{"compound": "InCuAuNi", "space_group": "P4₂22, no. 93", "method": "r2SCAN-L", "density of states within about 0.4 eV of the Fermi level [states/eV per atom]": 0.418}
{"compound": "Fe3CoPd2Ni6", "space_group": "P4mm", "system": "+1% biaxial strain in the (110) plane", "method": "HSE06", "density of states within about 0.4 eV of the Fermi level [states/eV per atom]": 0.278, "spin polarisation near the Fermi level [%]": -24.53, "largest spin moment on one atom [μB]": 3.572}
{"compound": "theta-CuAl₂", "method": "rSCAN", "density of states within about 0.4 eV of the Fermi level [states/eV per atom]": 0.319}
{"compound": "ScCu2O4", "space_group": "I41/a", "method": "v2-sregTM", "density of states within about 0.4 eV of the Fermi level [states/eV per atom]": 0.286, "spin polarisation near the Fermi level [%]": 72.75, "largest spin moment on one atom [μB]": 0.306}
{"compound": "Bi₂Sc₆SbSe₃", "space_group": "C2/m, no. 12", "method": "PBEsol", "density of states within about 0.4 eV of the Fermi level [states/eV per atom]": 0.493}
{"compound": "Sn₂Pd₇InAu₂", "space_group": "Cm, no. 8", "system": "P = 20 GPa", "method": "r²SCAN", "density of states within about 0.4 eV of the Fermi level [states/eV per atom]": 0.349}
{"compound": "ordered TaReS₀.₅Te₃.₅", "space_group": "P3m1, no. 156", "method": "r2SCAN+rVV10", "density of states within about 0.4 eV of the Fermi level [states/eV per atom]": 0.487, "spin polarisation near the Fermi level [%]": 13.93, "largest spin moment on one atom [μB]": 0.805}
{"compound": "Fe₃Pb₄O₈Br", "space_group": "P4/mmm, no. 123", "system": "P = 3 GPa", "method": "BEEF-vdW", "density of states within about 0.4 eV of the Fermi level [states/eV per atom]": 0.404, "spin polarisation near the Fermi level [%]": -65.00, "largest spin moment on one atom [μB]": 3.636, "measured": "Fe3Pb4O8Br (P4/mmm) at ambient pressure: ordered moment = 4.01 μB (for Fe, 10 K, neutron powder diffraction)"}
{"compound": "VWTa₂S₈", "space_group": "P3m1, no. 156", "method": "OFR2", "remark": "doubtful", "density of states within about 0.4 eV of the Fermi level [states/eV per atom]": 0.398, "spin polarisation near the Fermi level [%]": -14.98}
{"compound": "WCuS₄", "space_group": "P2/c, no. 13", "system": "P = 6 GPa", "method": "r²SCAN", "density of states within about 0.4 eV of the Fermi level [states/eV per atom]": 0.466}
{"compound": "Pt₅Au₆", "space_group": "Immm, no. 71", "method": "r²SCAN", "density of states within about 0.4 eV of the Fermi level [states/eV per atom]": 0.721}
{"compound": "WSi₂", "space_group": "Pnma, no. 62", "method": "MS0", "density of states within about 0.4 eV of the Fermi level [states/eV per atom]": 0.095}
{"compound": "Pb₃Sn₃C₄Ge₂", "space_group": "Pmm2, no. 25", "system": "uniaxially strained by -2% along [100]", "method": "PBEsol", "density of states within about 0.4 eV of the Fermi level [states/eV per atom]": 0.200, "energy relative to the unstrained cell [meV/atom]": 3.235, "uniaxial stress, positive in tension [GPa]": -2.212}
{"compound": "Sc9Al3N2", "space_group": "P-3m1", "system": "at 12 GPa", "method": "r²SCAN", "remark": "doubtful: the average over energy may be far from the value at the Fermi level itself, and can even change the other way", "density of states within about 0.4 eV of the Fermi level [states/eV per atom]": 0.702}
{"compound": "Pd₄Fe₃Si", "space_group": "I4/mmm, no. 139", "method": "AM05", "remark": "not the ground state; doubtful", "density of states within about 0.4 eV of the Fermi level [states/eV per atom]": 1.229}
{"compound": "Ir₂USi₂", "space_group": "I4/mmm, no. 139", "method": "AM05+SOC", "density of states within about 0.4 eV of the Fermi level [states/eV per atom]": 1.179, "largest spin moment on one atom [μB]": 1.151, "largest orbital moment on one atom, in size [μB]": 1.951, "measured": "Ir2USi2 (CaBe2Ge2 type, P4/nmm): ordered moment = 0.1 μB (for U, neutron diffraction)"}
{"compound": "In₅CaO₈", "space_group": "F4̄3m, no. 216", "system": "P = 5 GPa", "method": "MS-B86bl", "density of states within about 0.4 eV of the Fermi level [states/eV per atom]": 0.083}
{"compound": "Nb₂PtS₆", "space_group": "P1̄, no. 2", "system": "Cm ordering", "method": "rev-vdW-DF2", "density of states within about 0.4 eV of the Fermi level [states/eV per atom]": 0.451, "energy relative to the C2/m order [meV/atom]": 0.002}
{"compound": "Co2Sn3Pb", "space_group": "Pn-3m", "method": "LDA", "remark": "doubtful", "density of states within about 0.4 eV of the Fermi level [states/eV per atom]": 0.715}
{"compound": "PdTeSe", "space_group": "P3̄m1, no. 164", "method": "r2SCAN+D3(BJ)", "density of states within about 0.4 eV of the Fermi level [states/eV per atom]": 0.430, "shear modulus (Hill average) [GPa]": 21.31, "Young's modulus (Hill average) [GPa]": 57.86, "elastic constant C11 [GPa]": 134.8, "elastic constant C12 [GPa]": 57.76, "elastic constant C13 [GPa]": 46.14}
{"compound": "Ir₁₃Mn₃", "space_group": "Amm2, no. 38", "method": "LDA", "remark": "not the ground state", "density of states within about 0.4 eV of the Fermi level [states/eV per atom]": 1.040, "spin polarisation near the Fermi level [%]": 7.22, "largest spin moment on one atom [μB]": 2.334}
{"compound": "Sn₃Np", "space_group": "P4/mmm, no. 123", "system": "+1.5% isotropic strain within the (100) plane", "method": "PBEsol", "density of states within about 0.4 eV of the Fermi level [states/eV per atom]": 1.784, "largest spin moment on one atom [μB]": 3.686, "energy relative to the unstrained cell [meV/atom]": 3.329, "mean in-plane stress, positive in tension [GPa]": 1.560, "measured": "unstrained Sn3Np (AuCu3 type, Pm-3m): ordered moment = 0.29 μB (for Np, from Mössbauer effect, not neutrons)"}
{"compound": "ordered Ti₄Sn₀.₅Ge₀.₅N₂O", "space_group": "Imm2, no. 44", "system": "-3.6% isotropic strain within the (001) plane", "method": "r²SCAN", "density of states within about 0.4 eV of the Fermi level [states/eV per atom]": 0.473, "mean in-plane stress, positive in tension [GPa]": -15.24}
{"compound": "HfPbLaAs₃", "space_group": "P2₁/m, no. 11", "method": "PBEsol", "density of states within about 0.4 eV of the Fermi level [states/eV per atom]": 0.379}
{"compound": "Sc₃PO₂", "space_group": "C2/c, no. 15", "method": "r²SCAN", "density of states within about 0.4 eV of the Fermi level [states/eV per atom]": 0.391}
{"compound": "ordered InP₀.₅As₀.₅", "space_group": "P3̄m1, no. 164", "method": "LDA", "density of states within about 0.4 eV of the Fermi level [states/eV per atom]": 0.420}
{"compound": "PdPtCo₆", "space_group": "Cm, no. 8", "method": "PBEsol", "density of states within about 0.4 eV of the Fermi level [states/eV per atom]": 1.115, "spin polarisation near the Fermi level [%]": -62.50, "largest spin moment on one atom [μB]": 1.787}
{"compound": "InSb", "space_group": "Cmcm, no. 63", "system": "+1% isotropic strain within the (100) plane", "method": "PBEsol", "density of states within about 0.4 eV of the Fermi level [states/eV per atom]": 0.385, "energy relative to the unstrained cell [meV/atom]": 2.008, "mean in-plane stress, positive in tension [GPa]": 1.103}
{"compound": "SnIn6Te10", "space_group": "R-3m", "system": "on the lattice of SnSb6Te10", "method": "SG4", "density of states within about 0.4 eV of the Fermi level [states/eV per atom]": 0.421}
{"compound": "Al₄CoLu", "space_group": "Cmcm, no. 63", "method": "PBEsol", "density of states within about 0.4 eV of the Fermi level [states/eV per atom]": 0.380}
{"compound": "TiFe2In", "space_group": "P4/mmm", "system": "spins up-up-down-down", "method": "HSE06", "density of states within about 0.4 eV of the Fermi level [states/eV per atom]": 0.384, "largest spin moment on one atom [μB]": 2.714}
{"compound": "Ir₂VTa", "space_group": "I4mm, no. 107", "method": "v2-sregTM", "density of states within about 0.4 eV of the Fermi level [states/eV per atom]": 0.932}